First-principles data

Task: estimate the r2SCAN result for CoPtNi [Imm2].
Answer: net magnetic moment μ 1.0 μB/atom

Q: What does evGW@r²SCAN give for TlRb₂KCl₆ [R-3]?
A: The calculated band gap is 5.9 eV.

Task: estimate the HSE06 result for MgCaK₂As₂ [P-4m2].
Answer: cell volume per atom 30 Å^3/atom

Task: estimate the r2SCAN result for LiKSe [Pnma].
Answer: electron effective mass 0.29 m_e

Q: What does PBEsol give for strontium metaniobate [C2/m]?
A: The cell volume per atom is 15 Å^3/atom.
As measured, SrNb2O6 (P21/c) has a volume of 13.18 Å³/atom (diffraction).

Q: What does vdW-DF2 give for KFrCl₂ [R-3m]?
A: The cell volume per atom is 39 Å^3/atom.

Q: What does r2SCAN give for OsLiCl₆ [P-1] (remark: doubtful)?
A: The electron effective mass is 1.62 m_e.

Q: What does r2SCAN give for SnSr₄Se₅ [R-3m]?
A: The electron effective mass is 0.33 m_e.

Task: estimate the HISS result for Cu3Au-type Ir₃Hf (+1.5% shear strain between [001] and [110]).
Answer: DOS near E_F (about ±0.2 eV) 0.411 states/eV per atom, average Fermi velocity 6.648 10⁵ m/s, strain energy E_s 2.696 meV per atom and shear stress σ_s 3.760 GPa

Task: estimate the HSE06 result for Zn₄CdS₃Te₂ [R3m] (at 4 GPa).
Answer: cell volume per atom 23 Å^3/atom

Task: estimate the LAK result for Al₆NbTi [Cmmm].
Answer: calculated band gap 0.0 eV

Q: What does PET-OMAD-S (machine-learned potential) give for Hg₃Zn₃Se₅Te [P3m1]?
A: The lowest zone-center optical phonon frequency (negative if imaginary) is 17.58 cm-1.

Q: What does r2SCAN give for ZnAg₂ [I4/mmm] (+1.2% biaxial strain in the (100) plane)?
A: The lowest zone-center optical phonon frequency (negative if imaginary) is 82.61 cm-1.

Task: estimate the PBEsol result for Al₂CaC₂ [P-3m1] (-2.4% biaxial strain in the (0001) plane).
Answer: calculated band gap 0.7 eV

Q: What does PBEsol give for TiIn₂F₆ [C2/m] (+1.5% shear strain between [001] and [010])?
A: The static k value is 28.

Q: What does r2SCAN give for VNb2CN2 [Amm2]?
A: The electron-phonon coupling parameter is 0.346 and the electron MFP at 300 K is 4.760 nm.

Task: estimate the PBEsol result for RuAsTe [P2₁/c] (+3.6% shear strain between [100] and [010]).
Answer: lowest zone-center optical phonon frequency (negative if imaginary) 95.87 cm-1

Q: What does PBEsol give for In3Al2P2As3 [R3m]?
A: The polycrystalline transverse sound velocity is 2.680 km/s and the θ_D from elastic constants is 304.9 K.

Task: estimate the EAM (force field) result for W [Im-3m].
Answer: cell volume per atom 16 Å^3/atom
In the lab, W (Im-3m) shows a volume of 15.85 Å³/atom (298 K, diffraction).

Q: What does PET-OMAD-S (machine-learned potential) give for Ag4SnSb [C2/m]?
A: The lowest zone-center optical phonon frequency (negative if imaginary) is 24.08 cm-1.

Task: estimate the r2SCAN result for Zn2SnTeSe3 [Cm].
Answer: cell volume per atom 27 Å^3/atom

Task: estimate the RS-DDH result for AlInScN₃ [P3m1].
Answer: calculated band gap 2.7 eV

Task: estimate the optB88-vdW result for Mo₅Lu [P4/mmm] (+1% uniaxial strain along [100]).
Answer: cell volume per atom 17 Å^3/atom

Task: estimate the PBEsol result for NbTaK₂O₆ [Cm].
Answer: cell volume per atom 13 Å^3/atom

Task: estimate the WC result for NiRhP [P4/nmm].
Answer: DOS near E_F (about ±0.2 eV) 0.137 states/eV per atom

Task: estimate the PBEsol result for strontium carbonate [R3m] (-1.5% biaxial strain in the (11-20) plane).
Answer: cell volume per atom 12 Å^3/atom
When unstrained SrCO3 (Pnma) is measured, the volume is 12.76 Å³/atom (diffraction).

Q: What does vdW-DF-C09 give for ordered Ga₀.₂Al₀.₈N [Immm]?
A: The calculated band gap is 3.0 eV.

Q: What does PBEsol give for AuAgY₂Ca₂Te₆ [Amm2] (+2% biaxial strain in the (001) plane)?
A: The cell volume per atom is 29 Å^3/atom.

Task: estimate the HSE06 result for CdSnN2 [I-42d].
Answer: cell volume per atom 15 Å^3/atom

Task: estimate the vdW-DF3-opt2 result for RbIrTe2 [P63/mmc].
Answer: hole effective mass (harmonic mean over directions) 1.279 m_e

Task: estimate the HSE06+D3 result for tribromoborane [P6₃/m].
Answer: cell volume per atom 35 Å^3/atom
Measurements on it find a volume of 30.65 Å³/atom (diffraction).

Task: estimate the PET-OMAD-S (machine-learned potential) result for In₂Ti₆CN [Fm-3m].
Answer: polycrystalline transverse sound velocity 3.249 km/s and θ_D from elastic constants 443.1 K